Simulation summary

ordered LiMnP0.25As0.75 (P4mm) / r2SCAN meta-GGA / magnetic moment: 0.00 μB per atom
BAs (P63mc), cell parameters taken from BP / GGA-PBEsol / lowest optical phonon at the zone centre (negative if imaginary): 116.9 cm⁻¹
ordered AlP0.8As0.2 (Cm) / PET-OMAD-S (machine-learned potential) (remark: without LO-TO splitting) / highest zone-center phonon: 431 cm⁻¹
Eu2Os3Ga10 (P4/mbm) / PBE+U / lattice constant a: 8.978 Å / lattice constant c: 6.626 Å
HfSi2O6 (C222) / MACE-MPA-0 (machine-learned potential) / volume: 17.1 Å³ per atom
HfZr4O10 (R-3m) / MACE-MPA-0 (machine-learned potential) / shear modulus (Hill average): 85.81 GPa / Young's modulus (Hill average): 229.4 GPa / elastic constant C11: 345.8 GPa / elastic constant C12: 148.5 GPa / elastic constant C13: 206.4 GPa / elastic constant C33: 290.7 GPa
Sn (Cmmm) / DFT-LDA / volume: 27.0 Å³ per atom; vs experimental value: Sn (I41/amd): volume 27.05 Å³/atom (diffraction)
FeCoMnNi (Pmmm), -1% [100] uniaxial strain / revTPSS / density of states within about 0.2 eV of the Fermi level: 1.218 states/eV per atom / mean Fermi velocity: 2.804 10⁵ m/s / spin polarisation near the Fermi level: 29.66 % / largest spin moment on one atom: 1.836 μB
rock-salt ZrN / GGA-PBE / density of states within about 0.2 eV of the Fermi level: 0.342 states/eV per atom / mean Fermi velocity: 9.991 10⁵ m/s
cubic SrSi2 / PBE+D3(BJ) (remark: doubtful: it includes the strain energy of another functional's geometry) / formation energy: -0.41 eV per atom; vs experimental value: SrSi2 (I41/amd): formation enthalpy -120.9 kJ/mol (298 K, Knudsen effusion mass spectrometry and weight loss)
ordered Sc0.5In0.5N (P4/mmm), +2.4% [110] uniaxial strain / PET-OMat-S (machine-learned potential) / energy relative to the unstrained cell: 4.889 meV/atom / uniaxial stress, positive in tension: 5.062 GPa
BaCu2O2 (I41/amd), (100) in-plane biaxial strain of -1.5% / LDA+U / volume: 15.3 Å³ per atom; vs experimental value: unstrained BaCu2O2 (I41/amd): volume 16.48 Å³/atom (diffraction)
BaScGeH (P-6m2) / HSE06 hybrid DFT (remark: doubtful: the gap is so narrow that the bands may be crossed or inverted) / theoretical smallest direct gap: 0.706 eV
Na6TiVO7 (Pc) / PBE+U / lattice constant a: 6.015 Å / lattice constant b: 8.570 Å / lattice constant c: 10.48 Å / β of the conventional cell: 122.2 °
Ag3SiP7 (P21/m) / DFT-LDA / formation energy: -0.08 eV per atom
Na2AgI3 (P-3m1), (0001) in-plane biaxial strain of +0.8% / SevenNet-0 (machine-learned potential) / energy relative to the unstrained cell: 0.325 meV/atom / mean in-plane stress, positive in tension: 0.206 GPa
HfZrTiTe6 (R3) / DFT-LDA (remark: doubtful: it includes the strain energy of another functional's geometry) / formation energy: -0.80 eV per atom
PbSiPAs (R3m) / r2SCAN+rVV10 / mean Fermi velocity: 10.46 10⁵ m/s
AgEuHfWO6 (F-43m) / PBEsol+U / largest spin moment on one atom: 6.734 μB
ordered Hg0.25Zn0.75S (P3m1) / GGA-PBEsol / electron effective mass: 0.12 electron masses
ordered Mg2Sn0.5Si0.5O4 (F-43m) / rigid-ion Morse (force field) / lowest optical phonon at the zone centre (negative if imaginary): 150.0 cm⁻¹
B1 NaI / PBE+D3(BJ) / volume: 32.3 Å³ per atom; vs experimental value: volume 33.90 Å³/atom (diffraction)
Ga2AlP2Sb (P3m1) / DFT-LDA (remark: without LO-TO splitting) / highest zone-center phonon: 406 cm⁻¹
Ga2AlN2As (P3m1) / MACE-MPA-0 (machine-learned potential) / formation energy: -0.49 eV per atom
Hf3Si3N8 (R-3m) / GGA-PBE / volume: 11.0 Å³ per atom
Ag2CoO2 (R-3m) / RPBE / magnetic moment: 0.04 μB per atom
WMoN2 (P3m1), +0.75% biaxial strain in the (11-20) plane / GGA-PBE / volume: 12.0 Å³ per atom
Ga3V3N8 (P-6), (0001) in-plane biaxial strain of -2% / GGA-PBEsol / volume: 12.5 Å³ per atom
SiGeAs2O (P21) / r2SCAN meta-GGA / hole mass (harmonic mean over directions): 0.620 m_e
BaSnO2 (P4mm), -2.25% (001) biaxial strain, out-of-plane dimension fixed / DFT-LDA (remark: doubtful: it relaxed to a cell whose proportions differ from the given one's by over 8%) / theoretical smallest direct gap: 1.184 eV
zinc-blende AlAs / GGA-PBEsol (remark: without LO-TO splitting) / highest zone-center phonon: 353 cm⁻¹; vs experimental value: highest zone-centre phonon 363 cm⁻¹ (zinc blende, Raman)
MoN (P63/mmc), (0001) in-plane biaxial strain of -2% / PBE+rVV10L / density of states within about 0.2 eV of the Fermi level: 0.377 states/eV per atom